DFT results

When LiAsSe<sub>2</sub> (C2/m) is calculated with DFT (PBEsol), the bulk modulus is 31 GPa.

We ran r²SCAN+D3(BJ)-ATM on ZnSnF6 (Pm) (+1% biaxial strain in the (100) plane) and found that its computed minimum vertical band gap is 2.535 eV.

When ordered Sn<sub>0.5</sub>Ge<sub>0.5</sub>O<sub>2</sub> (Pmn2<sub>1</sub>) is calculated with DFT (PBE), the volume per atom is 11 Å3/atom.

When NbP (I41md) (at 4 GPa) is calculated with DFT (PBEsol), the volume per atom is 15 Å3/atom.

We ran rev-vdW-DF2 on SnPt<sub>2</sub>Se<sub>6</sub> (P-3m1) ((0001)-plane biaxial strain: +2%) and found that its volume per atom is 23 Å3/atom.

We ran r2SCAN meta-GGA on RbWAs<sub>2</sub>F (P4/mmm) and found that its ΔH<sub>f</sub> is -0.6 eV per atom.

When diamond cubic Si (Fd-3m) is calculated with GW (G0W0 from PBE), the computed electronic band gap is 1.2 eV. In experiments on Si (Fd-3m), the band gap is 1.1 eV (diamond structure, 0 K).

When HgCd<sub>2</sub>S<sub>2</sub>Se (P3m1) ((0001)-plane biaxial strain: -0.8%) is calculated with HSE06 hybrid DFT, the computed minimum vertical band gap is 1.173 eV.

When HfZr<sub>2</sub>CN<sub>2</sub> (P-3m1) (fixed HfNb<sub>2</sub>CN<sub>2</sub> cell) is calculated with WC, the density of electronic states g(E) within roughly 0.2 eV on either side of the Fermi level is 0.269 states/eV per atom.

We ran GFN1-xTB (tight binding) on Al<sub>2</sub>GaBAs<sub>4</sub> (P-42m) and found that its volume per atom is 20 Å3/atom.

We ran DFT (PBEsol) on wurtzite zinc sulfide and found that its computed electronic band gap is 2.2 eV. Experiment gives it a band gap of 3.91 eV (2H, 2 K, gap at Gamma).

When SiGe (R3m) is calculated with PET-MAD-S 1.6 (machine-learned potential) (remark: without LO-TO splitting), the ω<sub>max</sub>(Γ) is 462 cm-1. As measured, Si0.5Ge0.5 (diamond-type random alloy, Fd-3m) has a highest zone-centre phonon of 490 cm⁻¹ (film, 300 K, Raman scattering).

When HgZn3S4 (P3m1) is calculated with HSE06@PBE, the computed electronic band gap is 1.9 eV.

We ran HSE06 hybrid DFT on antifluorite lithium selenide (under biaxial strain of +1.5% in the (110) plane, other dimensions fixed) and found that its computed electronic band gap is 4.1 eV.

We ran DFT (PBEsol) on La<sub>4</sub>CuAlO<sub>8</sub> (C2/m) and found that its volume per atom is 13 Å3/atom.

When TiCu (Amm2) (uniaxial strain ∥ [100]: -1%) is calculated with DFT-LDA, the volume per atom is 13 Å3/atom. Measurements on unstrained TiCu (P4/mmm) find a volume of 14.08 Å³/atom (diffraction).

When Na<sub>8</sub>CrO<sub>6</sub> (P6<sub>3</sub>cm) is calculated with PBE+U, the volume per atom is 15 Å3/atom.

When Hg<sub>2</sub>Sn<sub>2</sub>STe<sub>3</sub> (Pmmm) is calculated with DFT (PBEsol), the crystallographic density D<sub>x</sub> is 8.056 g cm⁻³, the average nearest-neighbor distance is 2.918 Å, the a is 4.194 Å, the lattice parameter b is 6.140 Å, the lattice parameter c is 8.433 Å and the ⟨d⟩ from the Hg site to its 6 NNs is 3.006 Å.

We ran GLLB-SC on Tl2TeCl6 (Fm-3m) and found that its m<sub>h</sub>* (harmonic average over directions) is 3.322 m₀.

When Fe<sub>5</sub>SnN<sub>6</sub> (C2/m) is calculated with PET-OMat-S (machine-learned potential), the G<sub>VRH</sub> is 68.14 GPa, the polycrystalline Young's modulus (Hill) is 185.5 GPa, the ν<sub>H</sub> is 0.361, the longitudinal sound speed in the polycrystalline material is 6.575 km s⁻¹, the transverse elastic wave velocity in the polycrystal is 3.064 km s⁻¹ and the Debye temperature from elastic wave velocities is 490.4 K.

We ran DFT (PBEsol) on NiVBiO6 (Cc) and found that its ΔH<sub>f</sub> is -1.3 eV per atom.

When lutetium tantalate (LuTaO<sub>4</sub>) (P-4m2) (P = 20 GPa) is calculated with WC, the volume per atom is 10 Å3/atom. In the lab, LuTaO4 (P2/c) at ambient pressure shows a volume of 11.92 Å³/atom (diffraction).

When Sr<sub>2</sub>CuO<sub>2</sub>Br (R-3m) is calculated with DFT (PBEsol), the volume per atom is 22 Å3/atom. Measurements on it find a volume of 22.21 Å³/atom (diffraction).

We ran SevenNet-0 (machine-learned potential) on NbNiSi (F-43m) ((111)-plane biaxial strain: -2.25%) and found that its volume per atom is 15 Å3/atom.